Computed values

Crystal  Space group  System  Method  Remark  Result  experiment
TiCo  No. 221  -  r2SCAN  -  density of states within about 0.2 eV of the Fermi level 0.605 states/eV per atom; mean Fermi velocity 4.168 10⁵ m/s; spin polarisation near the Fermi level 64.72 %; largest spin moment on one atom 1.364 μB  -
GeBi₂Se₂Te₂  -  atomically thin sheet  r2SCAN  -  ionization energy 5.10 eV  -
CoBr₂  -  atomically thin sheet  optB88-vdW  not the ground state  density of states within about 0.2 eV of the Fermi level 1.188 states/eV per atom; spin polarisation near the Fermi level -29.20 %; largest spin moment on one atom 2.224 μB  -
W₇Mo  No. 12  +2.4% biaxial strain in the (001) plane  PET-OMAD-S (machine-learned potential)  -  volume 16.1 Å³/atom  -
α-Ta  -  -  PBE  -  bulk modulus 198 GPa  bulk modulus = 200 GPa (298 K, isothermal)
SnSiO4  F222  -2% biaxial strain in the (001) plane  PBE  -  mean electron effective mass 0.61 m_e  -
TaNbP2  Imm2  +0.5% uniaxial strain along [010]  PBEsol  -  lowest optical phonon at the zone centre (negative if imaginary) 162.6 cm⁻¹  -
ZrCoAs  P-42m  -  SevenNet-0 (machine-learned potential)  -  volume 17.3 Å³/atom  -
IrPt₂NiSi₄  No. 6  -  MACE-MPA-0 (machine-learned potential)  -  lowest optical phonon at the zone centre (negative if imaginary) 60.05 cm⁻¹  -
cubic Laves phase NaAu₂  -  -1% biaxial strain in the (001) plane  LDA  -  volume 19.0 Å³/atom  unstrained NaAu2 (Fd-3m): volume = 20.16 Å³/atom (diffraction)
CsKBrI  P4mm  +2% biaxial strain in the (100) plane  WC  -  calculated band gap 4.00 eV  -
Ti₄HgPbC₂  No. 187  +1% biaxial strain in the (11-20) plane  PBE  -  calculated band gap 0.00 eV  -
GaAlP₂  No. 115  +0.75% uniaxial strain along [100]  PBE+D3(BJ)  -  energy relative to the unstrained cell 0.451 meV/atom; uniaxial stress, positive in tension 0.948 GPa  -
Cu₂PbPAs  No. 99  -  PET-OMAD-S (machine-learned potential)  without LO-TO splitting  highest zone-center phonon frequency 249 cm-1  -
Cs₂PbSnBr₆  No. 83  -  PET-OMat-S+D3(BJ) (machine-learned potential)  -  bulk modulus 21 GPa  -
Sn₂TiGeS₄Se₄  No. 5  -  LDA  doubtful: it relaxed to a cell whose proportions differ from the given one's by over 8%  volume 25.3 Å³/atom  -
Ca₂SSe  No. 156  on the lattice of Cd2SSe  PBE  -  mean distance to the nearest neighbour 2.606 Å; mean distance from the Ca site to its 4 nearest neighbours 2.629 Å  -
BN  No. 187  +3% biaxial strain in the (0001) plane  GLLB-SC  -  calculated band gap 7.07 eV  unstrained BN (P-6m2): optical gap = 6.04 eV (deep-UV cryogenic micro-photoluminescence of the exciton)
GaAlNAs  No. 156  -3% biaxial strain in the (0001) plane, other dimensions held  PBE+D3  doubtful  density of states at the Fermi level 0.159 states/eV per atom  -
V₂S₃Se  No. 187  -  LDA  -  net magnetic moment 0.16 μB/atom  -
GaB₂Sb₂P  No. 38  -  r2SCAN  doubtful: it includes the strain energy of another functional's geometry  formation energy 0.60 eV/atom  -
BaSr₃F₈  No. 166  +1% biaxial strain in the (0001) plane  PBEsol  -  strain normal to the (0001) plane -0.887 %  -
Ba2Sr2Mn3O10  I4/mmm  -  r2SCAN  -  largest spin moment on one atom 2.940 μB  -
Ga₅AlN₆  No. 8  +1.6% biaxial strain in the (010) plane  HSE06@PBE  -  calculated smallest direct gap 3.073 eV  -